{"formula": "Pb2SbTe", "sg": "P4/nmm", "xc": "r2SCAN", "net magnetic moment μ [μ_B/atom]": 0.00}
{"formula": "γ-MnS", "sg": "P63mc", "xc": "r²SCAN+rVV10", "mh* along the heaviest direction [m_e]": 3.57, "energy separation between the highest and second-highest valence bands at the VBM k-point [eV]": 0.12, "minimum energy separation to the next conduction band for states near the CBM [eV]": 0.00, "closest approach in energy of the top valence band to the next lower band around the VBM [eV]": 0.00}
{"formula": "cerium ruthenium nitride (Ce2RuN3)", "sg": "Immm", "xc": "r2SCAN", "intrinsic resistivity at 300 K [μΩ-cm]": 20.1}
{"formula": "Sb3AsO2S4", "sg": "P1", "xc": "r2SCAN", "ε_elec from r2SCAN": 8.98}
{"formula": "BaPbBr3Cl", "sg": "Pmc2_1", "xc": "PBE0", "volume [Å3/atom]": 32.0}
{"formula": "Hf2PbC MAX phase", "xc": "r2SCAN", "enthalpy of formation [eV atom⁻¹]": -0.72}
{"formula": "BaSrBiTaO6", "sg": "R3", "xc": "r2SCAN", "average electron effective mass [m_e]": 0.77}
{"formula": "tetragonal PbBi2Ta2O9", "xc": "r2SCAN", "enthalpy of formation [eV atom⁻¹]": -2.24}
{"formula": "bismuth oxide (Bi2O3)", "sg": "P-3m1", "xc": "r²SCAN+rVV10", "remark": "without LO-TO splitting", "maximum zone-center phonon frequency (no LO-TO splitting) [cm^-1]": 433}
{"formula": "vanadium molybdenum oxide (V2MoO8)", "sg": "Pmn2_1", "xc": "HSE06", "theoretical minimum direct band gap [eV]": 2.93}
{"formula": "K2TeO3", "sg": "P2_1/c", "xc": "r²SCAN+rVV10", "volume [Å3/atom]": 18.8, "experiment": "K2TeO3 (P-3): volume 20.11 Å³/atom (diffraction)"}
{"formula": "Th2Pd2Se", "sg": "I4/mmm", "case": "wavelength: 633, thickness: 10", "xc": "r²SCAN+rVV10", "smallest principal value of ħω_p [eV]": 0.90, "reflectance at 633 nm [%]": 52, "Q_LSP (−ε′/ε″) at 633 nm": 0.08, "lightness in CIE L*a*b* colour space": 74, "color coordinate a*": 3, "CIE 1976 colour parameter b*": 4}
{"formula": "B2 ScRh", "sg": "Pm-3m", "xc": "PBEsol", "intrinsic resistivity at 300 K [μΩ-cm]": 3.6}
{"formula": "PbO", "sg": "P21/c", "xc": "r²SCAN+rVV10", "theoretical density [g cm⁻³]": 9.53, "cohesive energy of the solid [eV atom⁻¹]": 4.20, "experiment": "PbO (phase not stated): density 9.6 g/cm³; PbO (red, P4/nmm): cohesive energy 3.4214 eV per atom (0 K)"}
{"formula": "BaNH", "sg": "Pnma", "xc": "r²SCAN+rVV10", "enthalpy of formation [eV atom⁻¹]": -0.78, "experiment": "BaNH (Fm-3m): formation enthalpy -53.8 kcal/mol (298 K)"}
{"formula": "SrLa5Cd2", "sg": "P4/mmm", "xc": "r2SCAN", "volume [Å3/atom]": 34.5}
{"formula": "Na2Au intermetallic", "sg": "I4/mcm", "xc": "r2SCAN", "current spin polarization P (majority minus minority) [%]": 0.0}
{"formula": "sodium cadmium fluoride (Na2CdF4)", "sg": "I-42d", "xc": "r2SCAN", "enthalpy of formation [eV atom⁻¹]": -2.73}
{"formula": "CsCN", "sg": "R3m", "xc": "r²SCAN+rVV10, averaged at 300 K", "⟨mh*⟩ [m_e]": 2.27}
{"formula": "calcium titanium aluminum silicide (CaTi2Al14Si6)", "sg": "Fd-3m", "case": "wavelength: 555, thickness: 10", "xc": "PBEsol, from the optical spectrum", "plasma frequency ωp of the free electrons [eV]": 3.73}
{"formula": "Ca2(CN2)F2", "sg": "P-3m1", "xc": "HSE06", "enthalpy of formation [eV atom⁻¹]": -2.25}
{"formula": "Pb2TmSbO6", "sg": "R-3", "xc": "r2SCAN", "optical dielectric constant": 5.29, "lowest zone-centre optical mode frequency [cm^-1]": 48, "highest Γ-point phonon frequency including LO–TO splitting [cm^-1]": 751, "average frequency ω_avg of the polar lattice vibrations [cm^-1]": 55}
{"formula": "cubic KCaF3", "xc": "r²SCAN+rVV10", "theoretical band gap [eV]": 7.11, "experiment": "KCaF3 (Pnma): band gap 10.86 eV"}
{"formula": "YThTe4I", "sg": "Amm2", "xc": "r²SCAN+rVV10", "theoretical density [g cm⁻³]": 6.58, "energy relative to the most stable decomposition products [meV per atom]": 80, "cohesive energy of the solid [eV atom⁻¹]": 4.45, "D(EF) [per eV per atom]": 0.21}